DFT results

Within r2SCAN+rVV10, barium lanthanum chloride (BaLaCl4) in C2/c is found to have a cell volume per atom of 29.5 Å^3/atom.
ZnK2P2O7 in P42/mnm was studied in r2SCAN meta-GGA, where its cell volume per atom equals 14.6 Å^3/atom. As measured, it has a volume of 14.56 Å³/atom (diffraction).
Within r2SCAN meta-GGA, thulium iron silicide (TmFe2Si2) in I4/mmm is found to have a cell volume per atom of 15.2 Å^3/atom.
Ta2InSe2S2 in Imm2 was studied in r2SCAN meta-GGA, where its cell volume per atom equals 23.1 Å^3/atom.
YSc3Mg12 in P4/mmm was studied in r2SCAN meta-GGA, where its cell volume per atom equals 23.5 Å^3/atom.
Within r2SCAN meta-GGA, hafnium molybdenum carbide (Hf2Mo2C3) in C2/m is found to have a cell volume per atom of 12.7 Å^3/atom.
Within r2SCAN+U, Ti3O13P3 in P21/m is found to have a cell volume per atom of 13.1 Å^3/atom.
titanium indium silicide (Ti6In2Si) in P-62m was studied in r2SCAN meta-GGA, where its cell volume per atom equals 18.1 Å^3/atom.
Ni4Pd15Au in P4/mmm was studied in r2SCAN meta-GGA, where its cell volume per atom equals 14.4 Å^3/atom.
Within r2SCAN meta-GGA, SmBiO4 in C2/c is found to have a cell volume per atom of 13.8 Å^3/atom.
intermetallic MnNi2 in C2/m was studied in r2SCAN meta-GGA, where its cell volume per atom equals 11.6 Å^3/atom.
Within r2SCAN meta-GGA, scandium carbide (Sc2C) in Pnnm is found to have a cell volume per atom of 17.0 Å^3/atom.
gallium rhodium oxide (GaRh3O6) in P2/m was studied in r2SCAN meta-GGA, where its cell volume per atom equals 10.8 Å^3/atom.
YNb2Al4 in I4/mmm was studied in r2SCAN meta-GGA, where its cell volume per atom equals 18.5 Å^3/atom.
Ba2ZrOSe3 in Immm was studied in r2SCAN+rVV10, where its cell volume per atom equals 26.6 Å^3/atom.
intermetallic HfMoAl6 in P4/mmm was studied in r2SCAN meta-GGA, where its cell volume per atom equals 15.8 Å^3/atom.
Within r2SCAN+rVV10, BiLa6P2S3 in C2/m is found to have a cell volume per atom of 27.9 Å^3/atom.
Within r2SCAN meta-GGA, yttrium ruthenium rhodium silicide (Y2RuRh3Si4) in P-4m2 is found to have a cell volume per atom of 16.3 Å^3/atom.
intermetallic TmMn2 in P63/mmc was studied in r2SCAN meta-GGA, where its cell volume per atom equals 19.2 Å^3/atom.
Within r2SCAN meta-GGA, K3PuF6 in P21/c is found to have a cell volume per atom of 19.4 Å^3/atom.
intermetallic Ca6Mg23 in Fm-3m was studied in r2SCAN meta-GGA, where its cell volume per atom equals 26.6 Å^3/atom.
vanadium phosphide (V2P) in P-62m was studied in r2SCAN meta-GGA, where its cell volume per atom equals 12.5 Å^3/atom.
Ce3PdPt2InSn2 in Amm2 was studied in r2SCAN meta-GGA, where its cell volume per atom equals 23.2 Å^3/atom.
intermetallic BaAg2Al2 in I4/mmm was studied in r2SCAN meta-GGA, where its cell volume per atom equals 23.9 Å^3/atom.
C13H3BBr6F2N2S in P-1 was studied in r2SCAN+rVV10, where its cell volume per atom equals 16.4 Å^3/atom.
Within r2SCAN meta-GGA, calcium palladium indium silicide (Ca3PdIn3Si2) in P-62m is found to have a cell volume per atom of 22.6 Å^3/atom.
CeKP4O12 in P21/c was studied in r2SCAN+U, where its cell volume per atom equals 14.0 Å^3/atom.
Within r2SCAN meta-GGA, intermetallic SrCaNi10 in Pmmm is found to have a cell volume per atom of 13.8 Å^3/atom.
RbKFe2I8 in C2/m was studied in r2SCAN+U+rVV10, where its cell volume per atom equals 44.4 Å^3/atom.
Within r2SCAN+rVV10, cesium chromium uranium sulfide (CsCrUS4) in P-1 is found to have a cell volume per atom of 27.2 Å^3/atom.
La5Ru2Pt in I4/mcm was studied in r2SCAN meta-GGA, where its cell volume per atom equals 26.5 Å^3/atom.
Within r2SCAN+U, barium iron technetium oxide (Ba3FeTc2O9) in P-3m1 is found to have a cell volume per atom of 13.0 Å^3/atom.